First-principles data

hybrid DFT (HSE06) predicts that rhombohedral Ag₂NiAl₄ (R3̄m, rhombohedral) has a calculated bandgap energy of 0.0 eV. PBEsol+SOC predicts that tetragonal Dy₂CuGa (P4/mmm, tetragonal) (remark: not the ground state) has a calculated bandgap energy of 0.0 eV. hybrid DFT (HSE06) gives trigonal ZrTeSe (P3̄m1, trigonal) a calculated bandgap energy of 0.0 eV. evGW0@r2SCAN predicts that Hf2ZrSiC4 (P3m1) (P3m1 order with 30% unlike pairs) has a calculated bandgap energy of 1.5 eV. rVV10 gives triclinic C₁₄H₁₆Cl₂N₂O₆ (P1̄, triclinic) (pressure: 1 GPa) a calculated bandgap energy of 1.4 eV. DD-RSH-CAM gives rhombohedral Mg₂LaTaO₆ (R3̄, rhombohedral) (pressure: 2.5 GPa) a calculated bandgap energy of 7.1 eV. rVV10 gives triclinic C₆H₂B₂Cl₂O₄ (P1̄, triclinic) a calculated bandgap energy of 3.3 eV. PBEsol+D3(BJ) gives trigonal Hg₂ZnTe₃ (P3̄m1, trigonal) a calculated bandgap energy of 0.0 eV. SCAN gives rhombohedral PtP (R3̄m, rhombohedral) (biaxially strained by -4.5% in the (0001) plane) a calculated bandgap energy of 0.0 eV. DFT (r2SCAN) gives tetragonal YTi₂BiO₆ (I4mm, tetragonal) a calculated bandgap energy of 0.0 eV. DFT-PBEsol predicts that trigonal CdBAsO₅ (P3₁21, trigonal) has a calculated bandgap energy of 1.5 eV. DFT-PBEsol gives orthorhombic FeRhPtAu₅ (Pmm2, orthorhombic) a calculated bandgap energy of 0.0 eV. hybrid DFT (HSE06) predicts that orthorhombic BiNbO₄ (Cmc2₁, orthorhombic) (uniaxial [010] strain of -1%) has a calculated bandgap energy of 3.6 eV. Experiment gives unstrained BiNbO4 (phase not stated) a band gap of 2.6 eV. PBEsol+DMFT gives rhombohedral NaLi₂Rh₃O₆ (R3̄, rhombohedral) a calculated bandgap energy of 2.5 eV. B3LYP predicts that cubic perovskite NaTaO₃ has a calculated bandgap energy of 4.0 eV. When NaTaO3 (perovskite) is measured, the band gap is 4.0 eV (approximate value). DFT (r2SCAN) predicts that tetragonal TiNiZn₅ (P4/mmm, tetragonal) (biaxially strained by +0.8% in the (001) plane) has a calculated bandgap energy of 0.0 eV. DFT-PBEsol gives Pd8CuAuIn6 (I4/mmm) (-1.5% uniaxial strain along [100], other dimensions held) a calculated bandgap energy of 0.0 eV. DFT-PBEsol predicts that cubic HfAlIr₂ (Fm3̄m, cubic) has a calculated bandgap energy of 0.0 eV. r2SCAN+D3(BJ) gives triclinic GaSH (P1, triclinic) a calculated bandgap energy of 2.6 eV. HSE06+D3(BJ) predicts that ZrP2O6F2 (P-3m1) has a calculated bandgap energy of 6.1 eV. DD-r2SCANH gives tetragonal Pb₂ScO₃F (P4/nmm, tetragonal) a calculated bandgap energy of 3.5 eV. DFT (r2SCAN) predicts that cubic ZrC₁₂ (Fm3̄m, cubic) has a calculated bandgap energy of 0.0 eV. r2SCAN+rVV10 predicts that TlCrF6 (R-3) (+0.75% biaxial strain in the (0001) plane) has a calculated bandgap energy of 1.6 eV. hybrid DFT (HSE06) predicts that monoclinic ordered In₃P₀.₅Sb₁.₅Bi (Cm, monoclinic) (uniaxial [001] strain of +1%) has a calculated bandgap energy of 0.0 eV. vdW-DF-cx gives trigonal AlGaWO₆ (P3̄1c, trigonal) a calculated bandgap energy of 2.3 eV. r2SCAN+rVV10 gives monoclinic ZnMoO₄ (C2/c, monoclinic) a calculated bandgap energy of 3.0 eV. In experiments on ZnMoO4 (P2/c), the band gap is 3.17 eV (powder, diffuse reflectance). HSE06+D3 predicts that hexagonal Te₂Se (P6₃mc, hexagonal) (uniaxial [0001] strain of +1.5%) has a calculated bandgap energy of 0.9 eV. hybrid DFT (HSE06) predicts that trigonal TiMoTaC₃ (P3m1, trigonal) has a calculated bandgap energy of 0.0 eV. rVV10 predicts that triclinic C₁₀H₁₈Br₂N₄S₂Sn (P1̄, triclinic) (+2.4% [010] uniaxial strain, lateral dimensions fixed) (remark: doubtful: the cells may differ in a second way, such as a distortion that only some of them made, so their differences needn't come from the stated change) has a calculated bandgap energy of 3.2 eV. hybrid DFT (HSE06) gives rhombohedral Rh₂Cu₂Zn (R3̄m, rhombohedral) a calculated bandgap energy of 0.0 eV. hybrid DFT (HSE06) gives rhombohedral ordered Cd₀.₂₅Zn₀.₇₅O (R3̄m, rhombohedral) (biaxially strained by -1% in the (0001) plane) a calculated bandgap energy of 1.9 eV. As measured, Cd0.25Zn0.75O (alloy, P63mc) has a band gap of 2.46 eV (film, near-band-edge luminescence). LDA+U gives KMoOsO6 (P312) (on the lattice of KCrOsO6) a calculated bandgap energy of 0.0 eV.